{"formula": "Pd₂PtTe₂Se", "sg": "P4₂/mbc, No. 135", "case": "temperature: 300", "xc": "Boltzmann equation in PET-MAD, on a structure that the potential relaxed and DFT didn't", "wave-like tunneling fraction of κ_L at 300 K from the Boltzmann transport equation with a machine learning potential [%]": 3.89, "relative contribution of four-phonon processes to the scattering of heat-carrying modes at 300 K, from the Boltzmann transport equation with a machine-learned potential [%]": 9.8, "MLIP-BTE mean free path Λ_50 at 50% thermal conductivity accumulation at 300 K [nm]": 106.8, "lattice thermal conductivity along the a axis at 300 K from the Boltzmann transport equation with a machine learning interatomic potential [W/(m K)]": 5.04, "lattice contribution to the thermal conductivity along b at 300 K (Boltzmann transport, ML interatomic potential) [W/(m K)]": 5.04, "lattice thermal conductivity along the c axis at 300 K (BTE, MLIP) [W/(m K)]": 4.68}
{"formula": "CaO", "sg": "P6₃/mmc, No. 194", "case": "temperature: 300, grain: 20", "experiment": "CaO (Fm-3m): thermal conductivity 27 W/(m K) (300 K), thermal conductivity 14 W/(m K) (ceramic, pore-free)", "xc": "Boltzmann equation in PET-MAD, on a structure that the potential relaxed and DFT didn't", "wave-like tunneling fraction of κ_L at 300 K from the Boltzmann transport equation with a machine learning potential [%]": 0.42, "relative contribution of four-phonon processes to the scattering of heat-carrying modes at 300 K, from the Boltzmann transport equation with a machine-learned potential [%]": 5.8, "MLIP-BTE mean free path Λ_50 at 50% thermal conductivity accumulation at 300 K [nm]": 78.6, "lattice thermal conductivity along the a axis at 300 K from the Boltzmann transport equation with a machine learning interatomic potential [W/(m K)]": 33.26, "lattice contribution to the thermal conductivity along b at 300 K (Boltzmann transport, ML interatomic potential) [W/(m K)]": 33.26, "lattice thermal conductivity along the c axis at 300 K (BTE, MLIP) [W/(m K)]": 57.20}
{"formula": "Li₂GeTeO₆", "sg": "R3, No. 146", "case": "temperature: 300, grain: 20", "xc": "Boltzmann equation in PET-MAD, on a structure that the potential relaxed and DFT didn't", "wave-like tunneling fraction of κ_L at 300 K from the Boltzmann transport equation with a machine learning potential [%]": 2.80, "relative contribution of four-phonon processes to the scattering of heat-carrying modes at 300 K, from the Boltzmann transport equation with a machine-learned potential [%]": 7.1, "MLIP-BTE mean free path Λ_50 at 50% thermal conductivity accumulation at 300 K [nm]": 34.0, "lattice thermal conductivity along the a axis at 300 K from the Boltzmann transport equation with a machine learning interatomic potential [W/(m K)]": 12.53, "lattice contribution to the thermal conductivity along b at 300 K (Boltzmann transport, ML interatomic potential) [W/(m K)]": 12.53, "lattice thermal conductivity along the c axis at 300 K (BTE, MLIP) [W/(m K)]": 15.27}
{"formula": "RbAl₃SnP₄", "sg": "P3m1, No. 156", "case": "temperature: 300", "xc": "Boltzmann equation in PET-MAD, on a structure that the potential relaxed and DFT didn't", "wave-like tunneling fraction of κ_L at 300 K from the Boltzmann transport equation with a machine learning potential [%]": 0.98, "relative contribution of four-phonon processes to the scattering of heat-carrying modes at 300 K, from the Boltzmann transport equation with a machine-learned potential [%]": 9.4, "MLIP-BTE mean free path Λ_50 at 50% thermal conductivity accumulation at 300 K [nm]": 24.0, "lattice thermal conductivity along the a axis at 300 K from the Boltzmann transport equation with a machine learning interatomic potential [W/(m K)]": 11.87, "lattice contribution to the thermal conductivity along b at 300 K (Boltzmann transport, ML interatomic potential) [W/(m K)]": 11.87, "lattice thermal conductivity along the c axis at 300 K (BTE, MLIP) [W/(m K)]": 2.52}
{"formula": "Y₂GeO₅", "sg": "Pnma, No. 62", "case": "temperature: 300", "xc": "Boltzmann equation in PET-MAD, on a structure that the potential relaxed and DFT didn't", "wave-like tunneling fraction of κ_L at 300 K from the Boltzmann transport equation with a machine learning potential [%]": 7.44, "relative contribution of four-phonon processes to the scattering of heat-carrying modes at 300 K, from the Boltzmann transport equation with a machine-learned potential [%]": 2.7, "MLIP-BTE mean free path Λ_50 at 50% thermal conductivity accumulation at 300 K [nm]": 64.5, "lattice thermal conductivity along the a axis at 300 K from the Boltzmann transport equation with a machine learning interatomic potential [W/(m K)]": 5.73, "lattice contribution to the thermal conductivity along b at 300 K (Boltzmann transport, ML interatomic potential) [W/(m K)]": 10.69, "lattice thermal conductivity along the c axis at 300 K (BTE, MLIP) [W/(m K)]": 6.10}
{"formula": "Cu2V2O7", "sg": "Fdd2", "case": "temperature: 300", "xc": "Boltzmann equation in PET-OMat, on a structure that the potential relaxed and DFT didn't", "wave-like tunneling fraction of κ_L at 300 K from the Boltzmann transport equation with a machine learning potential [%]": 24.92, "relative contribution of four-phonon processes to the scattering of heat-carrying modes at 300 K, from the Boltzmann transport equation with a machine-learned potential [%]": 21.1, "MLIP-BTE mean free path Λ_50 at 50% thermal conductivity accumulation at 300 K [nm]": 18.3, "lattice thermal conductivity along the a axis at 300 K from the Boltzmann transport equation with a machine learning interatomic potential [W/(m K)]": 1.67, "lattice contribution to the thermal conductivity along b at 300 K (Boltzmann transport, ML interatomic potential) [W/(m K)]": 1.52, "lattice thermal conductivity along the c axis at 300 K (BTE, MLIP) [W/(m K)]": 2.49}
{"formula": "CuBeO₂", "sg": "P4̄m2, No. 115", "case": "temperature: 300", "xc": "Boltzmann equation in PET-OMat, on a structure that the potential relaxed and DFT didn't", "wave-like tunneling fraction of κ_L at 300 K from the Boltzmann transport equation with a machine learning potential [%]": 1.00, "relative contribution of four-phonon processes to the scattering of heat-carrying modes at 300 K, from the Boltzmann transport equation with a machine-learned potential [%]": 5.0, "MLIP-BTE mean free path Λ_50 at 50% thermal conductivity accumulation at 300 K [nm]": 54.0, "lattice thermal conductivity along the a axis at 300 K from the Boltzmann transport equation with a machine learning interatomic potential [W/(m K)]": 36.58, "lattice contribution to the thermal conductivity along b at 300 K (Boltzmann transport, ML interatomic potential) [W/(m K)]": 36.58, "lattice thermal conductivity along the c axis at 300 K (BTE, MLIP) [W/(m K)]": 18.58}
{"formula": "rhombohedral LaAlO3", "sg": "R-3c", "case": "temperature: 300, grain: 20", "experiment": "thermal conductivity 11.5 W/(m K) (295 K, dc heated bar), thermal conductivity 0.32 W/(cm K) (single crystal, substrate at superconducting YBCO bolometer operating temperature)", "xc": "Boltzmann equation in PET-MAD, on a structure that the potential relaxed and DFT didn't", "wave-like tunneling fraction of κ_L at 300 K from the Boltzmann transport equation with a machine learning potential [%]": 6.88, "relative contribution of four-phonon processes to the scattering of heat-carrying modes at 300 K, from the Boltzmann transport equation with a machine-learned potential [%]": 6.6, "MLIP-BTE mean free path Λ_50 at 50% thermal conductivity accumulation at 300 K [nm]": 5.1, "lattice thermal conductivity along the a axis at 300 K from the Boltzmann transport equation with a machine learning interatomic potential [W/(m K)]": 11.25, "lattice contribution to the thermal conductivity along b at 300 K (Boltzmann transport, ML interatomic potential) [W/(m K)]": 11.25, "lattice thermal conductivity along the c axis at 300 K (BTE, MLIP) [W/(m K)]": 12.95}
{"formula": "ZnO", "sg": "F4̄3m, No. 216", "case": "temperature: 300", "experiment": "ZnO (P63mc): thermal conductivity 54 W/(m K) (single crystal, along c, 300 K); ZnO (wurtzite, P63mc): thermal conductivity 60 W/(m K) (in the basal plane)", "xc": "Boltzmann equation in PET-MAD, on a structure that the potential relaxed and DFT didn't", "wave-like tunneling fraction of κ_L at 300 K from the Boltzmann transport equation with a machine learning potential [%]": 1.49, "relative contribution of four-phonon processes to the scattering of heat-carrying modes at 300 K, from the Boltzmann transport equation with a machine-learned potential [%]": 15.2, "MLIP-BTE mean free path Λ_50 at 50% thermal conductivity accumulation at 300 K [nm]": 144.4, "lattice thermal conductivity along the a axis at 300 K from the Boltzmann transport equation with a machine learning interatomic potential [W/(m K)]": 65.09, "lattice contribution to the thermal conductivity along b at 300 K (Boltzmann transport, ML interatomic potential) [W/(m K)]": 65.09, "lattice thermal conductivity along the c axis at 300 K (BTE, MLIP) [W/(m K)]": 65.09}
{"formula": "PtSbAs", "sg": "Pca21", "case": "temperature: 300", "xc": "Boltzmann equation in PET-MAD, on a structure that the potential relaxed and DFT didn't", "wave-like tunneling fraction of κ_L at 300 K from the Boltzmann transport equation with a machine learning potential [%]": 0.39, "relative contribution of four-phonon processes to the scattering of heat-carrying modes at 300 K, from the Boltzmann transport equation with a machine-learned potential [%]": 2.9, "MLIP-BTE mean free path Λ_50 at 50% thermal conductivity accumulation at 300 K [nm]": 104.5, "lattice thermal conductivity along the a axis at 300 K from the Boltzmann transport equation with a machine learning interatomic potential [W/(m K)]": 15.74, "lattice contribution to the thermal conductivity along b at 300 K (Boltzmann transport, ML interatomic potential) [W/(m K)]": 15.35, "lattice thermal conductivity along the c axis at 300 K (BTE, MLIP) [W/(m K)]": 15.79}
{"formula": "delafossite CuInO2", "sg": "R-3m", "case": "temperature: 300, grain: 50", "xc": "Boltzmann equation in PET-OMat, on a structure that the potential relaxed and DFT didn't", "wave-like tunneling fraction of κ_L at 300 K from the Boltzmann transport equation with a machine learning potential [%]": 0.62, "relative contribution of four-phonon processes to the scattering of heat-carrying modes at 300 K, from the Boltzmann transport equation with a machine-learned potential [%]": 9.5, "MLIP-BTE mean free path Λ_50 at 50% thermal conductivity accumulation at 300 K [nm]": 71.6, "lattice thermal conductivity along the a axis at 300 K from the Boltzmann transport equation with a machine learning interatomic potential [W/(m K)]": 13.65, "lattice contribution to the thermal conductivity along b at 300 K (Boltzmann transport, ML interatomic potential) [W/(m K)]": 13.65, "lattice thermal conductivity along the c axis at 300 K (BTE, MLIP) [W/(m K)]": 26.59}
{"formula": "Li₂Mg₂GeSe", "sg": "R3̄m, No. 166", "case": "temperature: 300", "xc": "Boltzmann equation in PET-MAD, on a structure that the potential relaxed and DFT didn't", "wave-like tunneling fraction of κ_L at 300 K from the Boltzmann transport equation with a machine learning potential [%]": 4.64, "relative contribution of four-phonon processes to the scattering of heat-carrying modes at 300 K, from the Boltzmann transport equation with a machine-learned potential [%]": 6.1, "MLIP-BTE mean free path Λ_50 at 50% thermal conductivity accumulation at 300 K [nm]": 24.2, "lattice thermal conductivity along the a axis at 300 K from the Boltzmann transport equation with a machine learning interatomic potential [W/(m K)]": 4.69, "lattice contribution to the thermal conductivity along b at 300 K (Boltzmann transport, ML interatomic potential) [W/(m K)]": 4.69, "lattice thermal conductivity along the c axis at 300 K (BTE, MLIP) [W/(m K)]": 4.33}
{"formula": "Zn₂AlHf₂N₅", "sg": "R3m, No. 160", "case": "temperature: 300, grain: 20", "xc": "Boltzmann equation in PET-OMat, on a structure that the potential relaxed and DFT didn't", "wave-like tunneling fraction of κ_L at 300 K from the Boltzmann transport equation with a machine learning potential [%]": 2.42, "relative contribution of four-phonon processes to the scattering of heat-carrying modes at 300 K, from the Boltzmann transport equation with a machine-learned potential [%]": 10.2, "MLIP-BTE mean free path Λ_50 at 50% thermal conductivity accumulation at 300 K [nm]": 23.1, "lattice thermal conductivity along the a axis at 300 K from the Boltzmann transport equation with a machine learning interatomic potential [W/(m K)]": 14.09, "lattice contribution to the thermal conductivity along b at 300 K (Boltzmann transport, ML interatomic potential) [W/(m K)]": 14.09, "lattice thermal conductivity along the c axis at 300 K (BTE, MLIP) [W/(m K)]": 5.02}
{"formula": "Sr3Sc2Ge3O12", "sg": "Ia-3d", "case": "temperature: 300", "xc": "Boltzmann equation in PET-MAD, on a structure that the potential relaxed and DFT didn't", "wave-like tunneling fraction of κ_L at 300 K from the Boltzmann transport equation with a machine learning potential [%]": 13.56, "relative contribution of four-phonon processes to the scattering of heat-carrying modes at 300 K, from the Boltzmann transport equation with a machine-learned potential [%]": 3.2, "MLIP-BTE mean free path Λ_50 at 50% thermal conductivity accumulation at 300 K [nm]": 77.5, "lattice thermal conductivity along the a axis at 300 K from the Boltzmann transport equation with a machine learning interatomic potential [W/(m K)]": 6.47, "lattice contribution to the thermal conductivity along b at 300 K (Boltzmann transport, ML interatomic potential) [W/(m K)]": 6.47, "lattice thermal conductivity along the c axis at 300 K (BTE, MLIP) [W/(m K)]": 6.47}
{"formula": "Hf2ZrN4", "sg": "C2/m", "case": "temperature: 300", "xc": "Boltzmann equation in PET-MAD, on a structure that the potential relaxed and DFT didn't", "wave-like tunneling fraction of κ_L at 300 K from the Boltzmann transport equation with a machine learning potential [%]": 2.18, "relative contribution of four-phonon processes to the scattering of heat-carrying modes at 300 K, from the Boltzmann transport equation with a machine-learned potential [%]": 4.8, "MLIP-BTE mean free path Λ_50 at 50% thermal conductivity accumulation at 300 K [nm]": 45.8, "lattice thermal conductivity along the a axis at 300 K from the Boltzmann transport equation with a machine learning interatomic potential [W/(m K)]": 10.38, "lattice contribution to the thermal conductivity along b at 300 K (Boltzmann transport, ML interatomic potential) [W/(m K)]": 15.85, "lattice thermal conductivity along the c axis at 300 K (BTE, MLIP) [W/(m K)]": 11.72}
{"formula": "LiInSn₃O₈", "sg": "P6₃mc, No. 186", "case": "temperature: 300", "xc": "Boltzmann equation in PET-MAD, on a structure that the potential relaxed and DFT didn't", "wave-like tunneling fraction of κ_L at 300 K from the Boltzmann transport equation with a machine learning potential [%]": 2.38, "relative contribution of four-phonon processes to the scattering of heat-carrying modes at 300 K, from the Boltzmann transport equation with a machine-learned potential [%]": 4.1, "MLIP-BTE mean free path Λ_50 at 50% thermal conductivity accumulation at 300 K [nm]": 111.6, "lattice thermal conductivity along the a axis at 300 K from the Boltzmann transport equation with a machine learning interatomic potential [W/(m K)]": 13.63, "lattice contribution to the thermal conductivity along b at 300 K (Boltzmann transport, ML interatomic potential) [W/(m K)]": 13.63, "lattice thermal conductivity along the c axis at 300 K (BTE, MLIP) [W/(m K)]": 9.00}